orthorhombic CoPt3Ni2Si3 (#44) by r²SCAN => a 2.872 Å, b lattice parameter 4.259 Å, lattice parameter c 19.69 Å, mass per unit volume 11.66 g/cm³, average nearest-neighbor distance 2.341 Å
monoclinic ScAgV2O7 (#5) by HSE06 => a 7.324 Å, b lattice parameter 8.653 Å, lattice parameter c 4.945 Å, mass per unit volume 3.998 g/cm³, average nearest-neighbor distance 1.788 Å, angle between the a and c axes of the conventional cell 103.6 degrees
triclinic HfZrPdS6 (#1) by HSE06+D3 => a 3.425 Å, b lattice parameter 6.013 Å, lattice parameter c 9.887 Å, mass per unit volume 4.988 g/cm³, average nearest-neighbor distance 2.317 Å, shortest Pd nearest-neighbour distance 2.323 Å
orthorhombic Ca2Pd2Zn (#71) by r²SCAN => a 4.247 Å, b lattice parameter 5.726 Å, lattice parameter c 8.724 Å, mass per unit volume 5.611 g/cm³, average nearest-neighbor distance 2.751 Å, shortest Ca nearest-neighbour distance 3.012 Å
tetragonal LaRhP (#109) by PBEsol => a 4.100 Å, lattice parameter c 14.22 Å, mass per unit volume 7.581 g/cm³, average nearest-neighbor distance 2.607 Å; vs experiment: a = 4.185 Å
monoclinic Rb2Na3Br5 (#12), +1% uniaxial strain along [001] by r²SCAN (remark: doubtful: differences from other cells or methods may come from unequal k-meshes, smearings or other settings) => a 15.76 Å, b lattice parameter 4.472 Å, mass per unit volume 3.255 g/cm³, shortest Na nearest-neighbour distance 2.849 Å, maximum first-shell bond length around sodium 3.060 Å, average transverse strain -0.344 %
trigonal Sn3Si3C4Ge2 (#156), at 4 GPa by r²SCAN+rVV10 => a 3.319 Å, lattice parameter c 20.18 Å, mass per unit volume 5.466 g/cm³, average nearest-neighbor distance 2.047 Å, shortest Sn nearest-neighbour distance 2.069 Å, maximum first-shell bond length around tin 2.241 Å
tetragonal TaWNb2Si4P4 (#107) by r²SCAN => a 4.833 Å, lattice parameter c 15.31 Å, mass per unit volume 7.306 g/cm³, average nearest-neighbor distance 2.541 Å
TiCr2 (Fd-3m) by r²SCAN => a 6.808 Å, mass per unit volume 6.394 g/cm³, average nearest-neighbor distance 2.545 Å, shortest Ti nearest-neighbour distance 2.822 Å, maximum first-shell bond length around titanium 2.948 Å; vs experiment: a = 6.94 Å (face-centred cubic, low-temperature form)
NiPt (P2/m), +3% uniaxial strain along [001] by PBEsol => a 6.378 Å, b lattice parameter 2.650 Å, lattice parameter c 9.253 Å, mass per unit volume 16.17 g/cm³, average nearest-neighbor distance 2.557 Å, shortest Pt nearest-neighbour distance 2.526 Å
orthorhombic SrSnO3 (#74), +3.6% uniaxial strain along [010] by HSE06 => a 5.679 Å, b lattice parameter 8.340 Å, lattice parameter c 5.701 Å, mass per unit volume 6.256 g/cm³, average nearest-neighbor distance 2.152 Å, shortest Sn nearest-neighbour distance 2.040 Å; vs experiment: unstrained SrSnO3 (perovskite, Pnma): density 6.434 g/cm³ (from unit-cell volume)
hexagonal YCo5 (#191) by PBEsol => a 4.837 Å, lattice parameter c 3.897 Å, mass per unit volume 8.067 g/cm³, average nearest-neighbor distance 2.463 Å, shortest Co nearest-neighbour distance 2.397 Å, maximum first-shell bond length around cobalt 2.419 Å; vs experiment: a = 4.935, c = 3.964 Å, density 7.618 g/cm³ (CaCu5 type, X-ray density)